Computed values

Calculations on Ge2 In1 O7 Y1 in C2, monoclinic with HSE06 yield a theoretical smallest direct gap of 4.759 eV.
With LDA (VWN), we obtain for As2 Be1 Cd1 Rb2 in P$\bar{4}$m2, tetragonal a theoretical smallest direct gap of 0.308 eV.
Calculations on Br2 Ca1 I4 Sb1 Tl1 in C2, monoclinic with HSE06 yield a theoretical smallest direct gap of 3.066 eV.
With r²SCAN, we obtain for MgCd2SeSTe in Cm (+2% biaxial strain in the (001) plane) a theoretical smallest direct gap of 1.558 eV.
With DSH, we obtain for As2S3 in Pnma a theoretical smallest direct gap of 1.830 eV. When As2S3 (phase not stated) is measured, the smallest direct gap is 2.9 eV (single crystal, 10 K, strong direct-transition edge, optical absorption).
With r2SCANh, we obtain for ordered In$_{0.75}$Al$_{0.25}$P$_{0.5}$As$_{0.5}$ in Cmm2, orthorhombic a theoretical smallest direct gap of 1.550 eV.
With B3LYP, we obtain for 3R-molybdenum ditelluride (-1.5% biaxial strain in the (0001) plane) a theoretical smallest direct gap of 2.088 eV. Measurements on unstrained MoTe2 (P63/mmc) find a smallest direct gap of 1.03 eV (room-temperature photoluminescence).
With r2SCAN+D3(BJ), we obtain for F5 H2 In1 in P1, triclinic a theoretical smallest direct gap of 5.668 eV.
Calculations on Br4 Fr1 K3 in Cmmm, orthorhombic (on the lattice of FrK3Cl4) with HSE06 yield a theoretical smallest direct gap of 5.478 eV.
Calculations on barium aluminum niobate in Fm$\bar{3}$m, cubic with HISS+SOC yield a theoretical smallest direct gap of 5.179 eV.
With PBEsol+SOC, we obtain for ordered Cs$_{1.5}$K$_{0.5}$Se in P$\bar{4}$m2, tetragonal (on the lattice of Cs3KS2) a theoretical smallest direct gap of 1.870 eV.
Calculations on Ba1 Cd1 P2 Sr1 in Cmc2$_1$, orthorhombic (on the lattice of BaSrZnP2) with r²SCAN yield a theoretical smallest direct gap of 1.307 eV.
Calculations on ordered Mg$_{0.2}$Zn$_{0.8}$Se in I$\bar{4}$m2, tetragonal (-3% biaxial strain in the (001) plane) with HISS yield a theoretical smallest direct gap of 3.075 eV.
Calculations on TiSn3S3Se5 in P3m1 (+1.6% uniaxial strain along [1-100], other dimensions held) with HSE06+D3(BJ) (remark: doubtful: the cells may differ in a second way, such as a distortion that only some of them made, so their differences needn't come from the stated change) yield a theoretical smallest direct gap of 1.141 eV.
With LC-ωPBE, we obtain for Al1 B1 P2 in Pmn2$_1$, orthorhombic (+2.25% uniaxial strain along [100]) a theoretical smallest direct gap of 5.958 eV.
Calculations on MgO in P42/mnm (-1% uniaxial strain along [110]) with r²SCAN yield a theoretical smallest direct gap of 4.195 eV. Measurements on unstrained MgO (rock salt, Fm-3m) find a band gap of 7.83 eV.
With r2SCAN0, we obtain for Hf1 N2 O1 Zr1 in I4mm, tetragonal (at 6 GPa) a theoretical smallest direct gap of 4.329 eV.
With WC, we obtain for H1 La1 S1 in P6$_3$/mmc, hexagonal a theoretical smallest direct gap of 2.092 eV.
With HSEsol, we obtain for scheelite-type yttrium orthovanadate a theoretical smallest direct gap of 4.538 eV. Measurements on YVO4 (zircon, I41/amd) find a band gap of 3.8 eV (single crystal, optical absorption and reflectance).
Calculations on As1 Au1 Cs2 in Cmcm, orthorhombic (-1.5% biaxial strain in the (001) plane) with DD-RSH-CAM yield a theoretical smallest direct gap of 1.967 eV.
Calculations on ordered Hf$_{0.5}$Ti$_{0.5}$GeO$_4$ in I$\bar{4}$, tetragonal with HSE12s yield a theoretical smallest direct gap of 4.738 eV.
With DD-RSH-CAM+SOC, we obtain for ordered SnS$_{0.5}$Se$_{1.5}$ in Pm, monoclinic a theoretical smallest direct gap of 1.628 eV.
With optB88-vdW, we obtain for Hf1 Pt1 S1 Se3 in P3m1, trigonal a theoretical smallest direct gap of 0.977 eV.
Calculations on ordered Si$_{0.5}$Ge$_{0.1}$Sn$_{0.4}$ in R3m, rhombohedral (at 2 GPa) with HSE06 (remark: doubtful) yield a theoretical smallest direct gap of 0.307 eV.
Calculations on ordered Mg$_{0.5}$Cd$_{0.5}$S$_{0.5}$Te$_{0.5}$ in Pmm2, orthorhombic with HSE06 yield a theoretical smallest direct gap of 1.928 eV.
Calculations on As1 Ga1 S1 Zn1 in R3m, rhombohedral with HSE06 yield a theoretical smallest direct gap of 1.894 eV.
Calculations on Bi1 Cu1 O1 Se1 in P4/nmm, tetragonal (+1.5% biaxial strain in the (001) plane) with optB88-vdW yield a theoretical smallest direct gap of 0.270 eV.
With TM, we obtain for ordered Cs$_{0.5}$Na$_{0.5}$MgAs$_{0.75}$P$_{0.25}$ in I4mm, tetragonal (at 8 GPa) a theoretical smallest direct gap of 1.128 eV.
Calculations on Hg4 Pb1 Se1 Te4 in R3m, rhombohedral (on the lattice of CdHg4SeTe4) with M06-SX yield a theoretical smallest direct gap of 0.568 eV.
With r2SCANh, we obtain for Ga2 N3 Sc1 in Immm, orthorhombic (on the lattice of ScIn2N3) a theoretical smallest direct gap of 1.290 eV.
Calculations on Al2 As2 Ga1 P1 in Imm2, orthorhombic with TM yield a theoretical smallest direct gap of 1.707 eV.
Calculations on Al2 Ga1 N1 P2 in P3m1, trigonal (+1% biaxial strain in the (0001) plane) with r2SCANh yield a theoretical smallest direct gap of 1.057 eV.